According to SevenNet-0 (machine-learned potential), CuLi₂CsS₂ (P6̄m2) has a volume of 23.6 Å³ per atom. According to DFT-r2SCAN, In₃P₂As (Pmm2) (-1% biaxial strain in the (001) plane) has a volume of 26.4 Å³ per atom. At the r²SCAN+rVV10 level, cubic CdSe (F4̄3m) shows a volume of 28.6 Å³ per atom. Experiment gives CdSe (P63mc) a volume of 28.05 Å³/atom (diffraction). At the DFT-PBEsol level, Ti₂NbHfSi₄ (Pmmm) shows a volume of 15.2 Å³ per atom. At the PET-OMat-S (machine-learned potential) level, PbHg4S5 (Imm2) shows a volume of 28.7 Å³ per atom. According to SCAN, MnIr3 (Cmcm) has a volume of 13.3 Å³ per atom. According to DFT-PBEsol, AlInAs₂ (Amm2) has a volume of 20.5 Å³ per atom. According to DFT-PBE, WSnO₅ (Pm) has a volume of 14.0 Å³ per atom. According to DFT-PBE, TaLi₂SbO₆ (R3̄) has a volume of 10.8 Å³ per atom. At the DFT-PBEsol level, ZrHfO₄ (Pmn2₁) (at 2 GPa) shows a volume of 12.5 Å³ per atom. According to GFN1-xTB (tight binding), Ga₂InAs₃ (I4̄m2) has a volume of 24.5 Å³ per atom. According to SevenNet-0+D3(BJ) (machine-learned potential), HfSi₆C₇ (R3m) has a volume of 11.0 Å³ per atom. According to DFT-PBEsol, 4H-ZnS (+0.75% biaxial strain in the (0001) plane) has a volume of 19.4 Å³ per atom. As measured, unstrained ZnS (4-layer polytype, P63mc) has a volume of 19.81 Å³/atom (diffraction). According to DFT (LDA), WMo7 (P2/m) (-1.2% biaxial strain in the (100) plane) has a volume of 15.0 Å³ per atom. According to DFT-PBE, Pt (Fm3̄m) has a volume of 15.7 Å³ per atom. As measured, it has a volume of 15.09 Å³/atom (diffraction). According to PET-OMAD-S (machine-learned potential), In₃As₂Sb (Cm) has a volume of 30.3 Å³ per atom. At the MACE-MPA-0 (machine-learned potential) level, InCdScO₄ (Imma) (+3% uniaxial strain along [100]) shows a volume of 14.1 Å³ per atom. At the MACE-MPA-0 (machine-learned potential) level, Zr₂BiNaO₆ (Amm2) shows a volume of 15.0 Å³ per atom. According to rigid-ion Morse (force field), SnSi2O6 (C2) has a volume of 14.8 Å³ per atom. At the GFN1-xTB (tight binding) level, GeSi₃C₆ (Cm) (+2% biaxial strain in the (001) plane) (remark: doubtful: it relaxed to a cell whose proportions differ from the given one's by over 8%) shows a volume of 10.8 Å³ per atom. According to DFT-PBE, beta-GaAlO3 (C2/m) (-1.5% uniaxial strain along [010]) has a volume of 10.4 Å³ per atom. At the DFT-PBEsol level, AlGa₃N₄ (Cm) shows a volume of 11.1 Å³ per atom. At the DFT-PBEsol level, Sn₃GaHf₅ (P6₃/mcm) (-1% uniaxial strain along [1-100]) shows a volume of 20.1 Å³ per atom. At the rev-vdW-DF2 level, MgGeO₂ (C2/m) (at 3 GPa) shows a volume of 11.7 Å³ per atom. According to GFN1-xTB (tight binding), Al₂PAs (Cm) has a volume of 21.4 Å³ per atom. At the PET-OMAD-S (machine-learned potential) level, In4GaAlN6 (Cm) (-1% uniaxial strain along [001]) shows a volume of 13.8 Å³ per atom. According to SevenNet-l3i5 (machine-learned potential), SnPbSi2Ge4 (Pm) has a volume of 26.1 Å³ per atom. According to WC, In₄Sb₃I₃ (P2/m) has a volume of 33.3 Å³ per atom. At the PET-OMAD-S (machine-learned potential) level, gamma-TiCu (P4/nmm) (at 8 GPa) shows a volume of 13.1 Å³ per atom. When TiCu (P4/nmm) at ambient pressure is measured, the volume is 14.22 Å³/atom (diffraction). According to DFT-PBEsol, Fe₂CaO₄ (Cmcm) (+1% uniaxial strain along [001]) has a volume of 10.2 Å³ per atom. According to MACE-MPA-0 (machine-learned potential), Ga₂AlScO₆ (R3) has a volume of 10.1 Å³ per atom. According to SevenNet-l3i5 (machine-learned potential), RuMoSi (F4̄3m) has a volume of 16.1 Å³ per atom.